Simulation summary

- GaAl3B2N6 (P3m1), at 10 GPa: GGA-PBEsol V/N 9 Å³ per atom
- niobium(III) nitride (Fm-3m): MS-B86bl (remark: doubtful) DOS near EF (about ±0.2 eV) 0.426 states/eV per atom
- pyrochlore bismuth iridate, -1.5% biaxial strain in the (111) plane: r2SCAN meta-GGA reflectance R at λ = 589 nm 10.13 %, index of refraction at 589 nm 1.802, extinction coefficient k at 589 nm 0.412, index of refraction at 193 nm 1.937, extinction coefficient k at 193 nm 1.967
- ScBN2 (P3m1): r2SCAN meta-GGA V/N 10 Å³ per atom
- Y2HgAl (P4/mmm): GGA-PBEsol DOS near EF (about ±0.2 eV) 0.605 states/eV per atom, average band velocity magnitude at EF 3.527 10⁵ m/s, arithmetic mean of the Voigt and Reuss shear moduli 33.74 GPa, Hill-averaged Young's modulus 87.38 GPa, elastic stiffness coefficient c11 95.84 GPa, elastic stiffness coefficient c12 51.61 GPa
- Hf3Zr3N2 (R32): r2SCAN meta-GGA lattice constant a 5.605 Å, length of lattice vector c 15.65 Å, volumetric mass density 9.795 g/cm^3, average nearest-neighbor distance 2.241 Å, shortest center-to-vertex distance in the Hf coordination polyhedron 2.220 Å, maximum distance from Hf to its first-shell neighbors 2.220 Å
- V3In (P4/mmm): vdW-DF2 (remark: without LO-TO splitting) highest-frequency Γ mode without LO–TO splitting 269 cm-1
- Ti2PdAuGa4 (Amm2): WC DOS near EF (about ±0.2 eV) 0.730 states/eV per atom
- BeMg2SeTe2 (Imm2), +2.4% biaxial strain in the (010) plane: HSE06 hybrid DFT maximum distance from Te to its first-shell neighbors 2.443 Å, perpendicular strain ε⊥ along the (010) normal -1.586 %
- K2InBiCl6 (R3): mBJ electron effective mass 0.93 mₑ
- C6H6AlIO2 (P-1): r2SCAN meta-GGA calculated bandgap energy 3.3 eV
- Mg3Be2Se2Te3 (Imm2): optPBE-vdW (remark: doubtful) directional harmonic mean hole mass ⟨1/mh*⟩⁻¹ 0.726 mₑ
- ZrVCu2Si4 (P4mm): GGA-PBEsol volumetric mass density 5.756 g/cm^3, average nearest-neighbor distance 2.477 Å, lattice constant a 3.571 Å, length of lattice vector c 8.634 Å, average distance from the Si site to its first coordination shell 2.608 Å
- orthorhombic diantimony triselenide (Pnma): HSE06+D3 V/N 28 Å³ per atom [experiment: volume 26.92 Å³/atom (diffraction)]
- ZnPbH6 (R-3m): HSE06 hybrid DFT calculated bandgap energy 0.0 eV
- TaPd6Zn (P4/mmm), at 9 GPa: GGA-PBEsol V/N 14 Å³ per atom
- Mg2RuIn (P63/mmc): WC DOS near EF (about ±0.2 eV) 0.520 states/eV per atom
- SnMgSe2 (Pmc21): GGA-PBEsol V/N 30 Å³ per atom
- Be2CdZnSe4 (I-42m): HSE06 hybrid DFT calculated smallest valence-to-conduction band gap at the same k-point 2.982 eV
- molybdenum oxide dibromide (C2/m), +3.6% biaxial strain in the (100) plane, other dimensions held: r2SCAN+rVV10 DOS near EF (about ±0.2 eV) 0.427 states/eV per atom, elastic strain energy 45.10 meV/atom, direction-averaged in-plane stress σip (positive for tension) 8.561 GPa
- Sr2Cu2Cr2TeS5 (Pm): r2SCAN meta-GGA net magnetic moment μ 0.5 Bohr magnetons per atom
- BaSn (P4/mmm): r2SCAN meta-GGA V/N 37 Å³ per atom [experiment: BaSn (Cmcm): volume 38.53 Å³/atom (diffraction)]
- LaZnGeI (R-3m), +1.2% biaxial strain in the (0001) plane: rev-vdW-DF2 elastic strain energy 2.037 meV/atom, direction-averaged in-plane stress σip (positive for tension) 1.108 GPa
- Na2AlH5 (P4/mmm): GGA-PBEsol lowest optical phonon frequency at Γ (imaginary shown as negative) -266.9 cm-1, average ε∞ 3.163, polarization-averaged long-wavelength refractive index 1.779
- Ta5Hf2 (I4/mmm): MS1 calculated bandgap energy 0.0 eV
- SrMgNi2Si2 (P-3m1): GGA-PBEsol formation energy from the elements -0.5 eV per atom
- C4H9NO4Se (Pc): HSE06+D3 V/N 10 Å³ per atom
- Sc2FeAl4Si2 (I4/mmm): HSEsol lowest optical phonon frequency at Γ (imaginary shown as negative) 123.3 cm-1
- B4PBiSb2 (Pmm2): PET-MAD-S 1.6 (machine-learned potential) formation energy from the elements 0.3 eV per atom
- Ti2WHf3 (P4/mmm): MACE-MPA-0 (machine-learned potential) B0 101 GPa
- LaPd4Al3 (C2/m), -2% biaxial strain in the (0001) plane: r2SCAN meta-GGA V/N 17 Å³ per atom
- tribarium tungstate (Fm-3m), at 15 GPa: GGA-PBEsol (remark: doubtful) directional harmonic mean hole mass ⟨1/mh*⟩⁻¹ 0.635 mₑ